Computed values

[PBEsol] Zn2Ti3O8 (space group R-3m), neutral O vacancy (4-fold site), supercell size: 26 atoms, reference: pure elements: formation energy = 5.6 eV
[LAK] KMgBi(1 0 0) surface (space group P4/nmm), thickness t = 12.2 Å (remark: doubtful: it includes the strain energy of another functional's geometry): surface energy = 0.4 J/m²
[PBEsol] HfZrCN (space group P21/m): lattice constant a = 5.616 Å, lattice constant b = 3.240 Å, lattice constant c = 5.621 Å, density = 10.19 g/cm³, mean distance to the nearest neighbour = 2.279 Å, β of the conventional cell = 109.5 °
[PBEsol] NiSe2 (space group Pa-3), P substitutional on Se, site fraction 1/16: substitution energy = 0.0 eV
[PBEsol] Ni9Al2Ge(0001) surface (space group P-3m1), thickness t = 12.2 Å: mean distance to the nearest neighbour = 2.459 Å, distance between the film's outermost nuclei = 10.35 Å, shortest distance between two atoms = 2.445 Å
[PBE] Ge3Sn2SiN8 (space group R-3m): calculated widest gap near the Fermi level = 1.471 eV, calculated gap between filled and empty levels = 1.471 eV
[PBEsol] ScRu (space group R-3m), neutral Ru antisite on the Sc site, biaxial ε∥ = +2% on (111), 32 atoms/cell: mean outward shift of the defect site's first shell of neighbours = -0.104 Å, largest shift of a host atom = 0.108 Å
[HSE06@PBE] W2Mo2SSe7 (space group P3m1), neutral Se vacancy (site 4 of 7), supercell size: 36 atoms: calculated widest gap near the Fermi level = 1.115 eV, calculated gap between filled and empty levels = 1.115 eV
[PET-OMat-S (machine-learned potential)] Sc3AlN4 (space group Pmmm), neutral Al vacancy, under +0.75% of biaxial strain in the (100) plane ({110} on the underlying cubic axes), 32-atom cell, from the pure elements: formation energy = 6.9 eV
[PET-MAD-S 1.6 (machine-learned potential)] BaGa2As2 (space group P21/c): volume = 26 Å³ per atom; vs experiment: volume = 25.62 Å³/atom (200 K, diffraction)
[LDA] W3Mo2(0 1 0) surface (space group Fmmm), thickness t = 6.7 Å: density of states within about 0.2 eV of the Fermi level = 0.965 states/eV per atom
[PBE] C15 MgZn2 (space group Fd-3m), neutral Zn vacancy, supercell size: 24 atoms: density of states within about 0.4 eV of the Fermi level = 0.294 states/eV per atom